Computed values

* BaAu$_{2}$Zn$_{3}$ [C2/m]: r²SCAN net spin moment 0.00 μB per atom
* CdMn$_{23}$F$_{48}$ [P1]: r2SCAN+U net spin moment 0.07 μB per atom
* ordered Mg$_{0.5}$Zn$_{0.5}$Se$_{0.5}$S$_{0.5}$ [P3m1]: HSE06 theoretical E$_{g}$^dir 3.05 eV, mass density 3.62 g/cc, ΔE vs. competing phases 19 meV/atom
* Sr19Ga9N9 [C2/m]: r2SCAN+rVV10 energy cost of the most favourable interchange of two atoms of different species -0.04 eV
* TiTeS [P3m1]: r2SCAN+rVV10 surface energy γ of the lowest-energy face in its most stable termination 0.71 J/m^2
* wurtzite LiI: HSE06 theoretical E$_{g}$^dir 5.48 eV [measured: LiI (P63mc): optical gap = 6.12 eV (film, exciton spectrum)]
* Np2NiIr3 [R-3m]: r²SCAN rms Fermi velocity 2.87 10⁵ m/s, plasma frequency ω$_{p}$ along a 3.60 eV, plasma frequency along the b axis 3.60 eV, plasma frequency ω$_{p}$ along c 3.66 eV
* spinel CdAl2O4 [Fd-3m], (311) surface: r²SCAN γ$_{surf}$ 1.37 J/m^2
* Li$_{4}$Mn$_{3}$Cl$_{10}$ [Cm]: r2SCAN+U+rVV10 (remark: the magnetic order is undecided) largest atomic magnetic moment 4.47 μ_B, magnetization 0.08 T, energy advantage of parallel spin alignment over the best alternative arrangement -1 meV per magnetic atom
* Mn$_{3}$FeGe$_{2}$ (010) [Ibam], NSP calculation: r2SCAN+rVV10 γ$_{surf}$ 1.59 J/m^2
* Bi$_{24}$IrTe$_{23}$Se$_{24}$ (001) [Cm]: r2SCAN+rVV10 γ$_{surf}$ 0.37 J/m^2
* NaGaO$_{2}$ [Pbca]: r²SCAN E$_{form}$ -2.05 eV per atom
* sulvanite Cu$_{3}$NbS$_{4}$ (111) [P$\bar{4}$3m]: r²SCAN (remark: may be polar) γ$_{surf}$ 0.68 J/m^2
* monoclinic LaTaO4 [P21/c], O vacancy: the study of a defect in DD-RSH-CAM (with r2SCAN's lattice and size correction) depth of the deepest CTL from the closest band edge (DD-RSH-CAM functional) 1.55 eV, DD-RSH-CAM donor ionisation energy E$_{CBM}$ − E$_{D}$ of the anion vacancy 1.23 eV
* SrMg$_{3}$SnN$_{4}$ [Cm]: HSE06 theoretical E$_{g}$^dir 2.11 eV, theoretical band gap with SOC 2.09 eV, mass density 4.40 g/cc, ΔE vs. competing phases 34 meV/atom
* CsPrZnSe3 [Cmcm]: r2SCAN+rVV10 mass density 5.05 g/cc, ΔE vs. competing phases -3 meV/atom
* CaZrGe$_{2}$O$_{7}$ [C2]: HSE06 theoretical E$_{gap}$ 6.00 eV
* Ag$_{2}$CuPSe$_{4}$ [I$\bar{4}$2m]: r2SCAN+rVV10 average volume per atom 23.0 Å3/atom
* Hf2Ni7 [C2/m], (111) surface, no spin: r²SCAN γ$_{surf}$ 2.63 J/m^2
* Zn$_{8}$MoTe$_{7}$O$_{32}$ (021) [C2]: r²SCAN γ$_{surf}$ 0.83 J/m^2
* Er$_{2}$Pd$_{5}$Au$_{5}$ (311) [C2/m]: RPBE E$_{vac}$ − E$_{F}$ 4.29 eV
* V4AlC3 MAX phase [P63/mmc], dilute Ga solute: r²SCAN solution energy of Ga on the C site 3.90 eV, solution energy of Ga on the C site at saturation 4.00 eV, change in supercell volume on replacing one carbon atom with gallium 10.7 Å3
* Ga$_{16}$Al$_{16}$SbAs$_{31}$ [Fmm2]: r2SCANh theoretical band gap with SOC 1.78 eV, mass density 4.53 g/cc, ΔE vs. competing phases 10 meV/atom
* KMn$_{2}$N$_{2}$ [I4/mmm]: r²SCAN (remark: the magnetic order is undecided) net spin moment 0.00 μB per atom